With r²SCAN, we obtain for In4AsP3S8Se8 (C2) an a of 18.42 Å, a b of 9.353 Å, a cell parameter along the c axis of 8.401 Å, a D_calc of 3.847 g/cm^3, an avg. NN distance rNN of 2.205 Å and a β (conventional cell) of 115.3 deg. With GGA-PBEsol, we obtain for TiFe2Al (P4/mmm) an a of 2.893 Å, a cell parameter along the c axis of 5.719 Å, a D_calc of 6.470 g/cm^3, an avg. NN distance rNN of 2.495 Å, a shortest Fe–X distance (X in the first shell) of 2.494 Å and a longest Fe–neighbour distance in the first coordination sphere of 2.498 Å. Calculations on D023 MnPd3 (I4/mmm) (-3% biaxial strain in the (001) plane) with r²SCAN yield an a of 3.800 Å, a cell parameter along the c axis of 16.25 Å, a D_calc of 10.59 g/cm^3, an avg. NN distance rNN of 2.687 Å, a shortest Mn–X distance (X in the first shell) of 2.687 Å and a longest Mn–neighbour distance in the first coordination sphere of 2.800 Å. Experimentally, unstrained MnPd3 (I4/mmm) has a = 3.913, c = 15.496 Å (diffraction). With r²SCAN, we obtain for Zr2Si5C4Ge3 (R3m) (at a pressure of 1 GPa) an a of 3.201 Å, a cell parameter along the c axis of 74.48 Å, a D_calc of 4.439 g/cm^3, an avg. NN distance rNN of 2.089 Å and a mean first-shell distance at the Zr site of 2.163 Å. Calculations on VS3 (P-1) with rVV10 yield an a of 3.360 Å, a b of 4.915 Å, a cell parameter along the c axis of 9.196 Å, a D_calc of 3.321 g/cm^3, an avg. NN distance rNN of 2.224 Å and a shortest V–X distance (X in the first shell) of 2.425 Å. Calculations on Mn3Fe7Ni2Pd2 (P4mm) with GGA-PBEsol (remark: doubtful) yield an a of 2.524 Å, a cell parameter along the c axis of 24.81 Å, a D_calc of 9.304 g/cm^3 and an avg. NN distance rNN of 2.467 Å. Calculations on selenium dioxide (SeO2) (Pmc21) (at a pressure of 2 GPa) with HSE06+D3 yield an a of 5.021 Å, a b of 4.432 Å, a cell parameter along the c axis of 7.370 Å, a D_calc of 4.494 g/cm^3, an avg. NN distance rNN of 1.677 Å and a shortest O–X distance (X in the first shell) of 1.620 Å. In the lab, SeO2 (selenolite, tetragonal, P42/mbc) at ambient pressure shows a density of 4.161 g/cm³ (299 K, X-ray diffraction). Calculations on SiGe (P-3m1) with HSE yield an a of 3.915 Å, a cell parameter along the c axis of 12.84 Å, a D_calc of 3.924 g/cm^3 and an avg. NN distance rNN of 2.384 Å. With GGA-PBEsol, we obtain for In5GaP6 (C2/m) an a of 19.81 Å, a b of 3.806 Å, a cell parameter along the c axis of 6.735 Å, a D_calc of 5.766 g/cm^3, an avg. NN distance rNN of 2.599 Å and a β (conventional cell) of 109.8 deg. With GGA-PBEsol, we obtain for BaVMnP2 (I-4m2) (-0.75% biaxial strain in the (001) plane) (remark: doubtful) an a of 3.748 Å, a cell parameter along the c axis of 13.15 Å, a D_calc of 5.486 g/cm^3, an avg. NN distance rNN of 2.518 Å, a shortest Ba–X distance (X in the first shell) of 3.260 Å and a longest Ba–neighbour distance in the first coordination sphere of 3.260 Å. With GGA-PBEsol, we obtain for MnCoGe (P-62m) an a of 6.090 Å, a D_calc of 8.282 g/cm^3 and an avg. NN distance rNN of 2.388 Å. With HSE, we obtain for Mg2Hg2SSe3 (R3m) (uniaxially strained by +1.5% along [1-100]) an a of 4.286 Å, a cell parameter along the c axis of 41.31 Å, a D_calc of 5.510 g/cm^3, an avg. NN distance rNN of 2.569 Å, a shortest Se–X distance (X in the first shell) of 2.579 Å and a longest Se–neighbour distance in the first coordination sphere of 2.674 Å. Calculations on CaAu2Sn7 (I4/mmm) (uniaxially strained by +0.75% along [001]) with r²SCAN yield an a of 4.688 Å, a cell parameter along the c axis of 23.92 Å, a D_calc of 7.990 g/cm^3, an avg. NN distance rNN of 2.998 Å, a shortest Sn–X distance (X in the first shell) of 2.898 Å and a longest Sn–neighbour distance in the first coordination sphere of 3.429 Å. With rev-vdW-DF2, we obtain for ZrVS2Se2 (P-3m1) (-1% biaxial strain in the (0001) plane) an a of 3.493 Å, a cell parameter along the c axis of 11.83 Å, a D_calc of 4.840 g/cm^3, an avg. NN distance rNN of 2.528 Å, a shortest Zr–X distance (X in the first shell) of 2.538 Å and a longest Zr–neighbour distance in the first coordination sphere of 2.538 Å. With r²SCAN+rVV10, we obtain for GeBiSbSe4 (Pm) (Pm order with 67% unlike pairs) an a of 6.984 Å, a b of 4.030 Å, a cell parameter along the c axis of 13.47 Å, a D_calc of 6.398 g/cm^3, an avg. NN distance rNN of 2.776 Å and a β (conventional cell) of 99.97 deg. Calculations on Li2GaMnSe4 (P2/m) (ferromagnetically ordered) with GGA-PBEsol yield an a of 6.395 Å, a b of 3.670 Å, a cell parameter along the c axis of 6.634 Å, a D_calc of 5.109 g/cm^3, an avg. NN distance rNN of 2.584 Å and a β (conventional cell) of 108.5 deg.